DFT results

orthorhombic YSc$_2$Ga$_2$N$_5$ [Imm2], uniaxial [001] strain of -0.8%; DFT-LDA; calculated band gap 0.75 eV
orthorhombic Al$_2$YN$_3$ [Immm]; DFT (PBE); cell volume per atom 10.8 Å3/atom
tetragonal Cu$_4$WO$_4$ [I4/mmm]; MACE-MPA-0 (machine-learned potential); shear modulus (VRH average) 44.66 GPa; Hill Young's modulus E$_H$ 119.5 GPa; single-crystal elastic constant C11 140.1 GPa; single-crystal elastic constant C12 88.15 GPa; single-crystal elastic constant C13 117.3 GPa; single-crystal elastic constant C33 264.4 GPa
tetragonal SrPd$_2$P$_2$ [I4/mmm]; rev-vdW-DF2; cell volume per atom 17.9 Å3/atom; vs expt.: volume = 17.48 Å³/atom (diffraction)
FePt3Ni2 [P2/m]; EAM (force field); softest optical mode frequency at q = 0 (negative if unstable) 51.11 cm^-1
tetragonal ordered Sn$_{0.125}$Si$_{0.875}$ [I-42m], lattice parameters set to GeSi$_7$ values; GFN1-xTB (tight binding); bulk modulus B 100 GPa
rock-salt AlN, (111)-plane biaxial strain: +1.6%, cell clamped out of plane; hybrid DFT (HSE06); calculated band gap 5.72 eV; vs expt.: unstrained AlN (adamantine, P63mc): band gap = 6.2 eV (300 K)
TiS2, sheet, on the lattice of HfS2; rSCAN; electron affinity χ 5.83 eV
monoclinic ordered PtGe$_{0.25}$Si$_{0.75}$ [Pm], biaxially strained by -0.5% in the (010) plane; DFT (PBEsol); average DOS within approximately ±0.2 eV of the Fermi level 0.229 states/eV per atom; strain energy E$_s$ 0.533 meV per atom; direction-averaged in-plane stress σ$_{ip}$ (positive for tension) -1.038 GPa
CdPbO2 [P4mm], at 1.5 GPa; DFT (PBE) (remark: doubtful); hole conductivity effective mass (directional harmonic mean) 0.549 m_0
monoclinic SrZn$_2$N$_2$ [P2/m], uniaxial [100] strain of +0.8%; rev-vdW-DF2; average DOS within approximately ±0.2 eV of the Fermi level 0.212 states/eV per atom; strain energy E$_s$ 0.345 meV per atom; longitudinal stress in uniaxial tension (+) or compression (−) 0.719 GPa
Ta2O5 [C2/m]; DFT-LDA; shortest Ta–neighbor distance in the first coordination shell 1.891 Å; longest Ta bond length in the first coordination shell 2.152 Å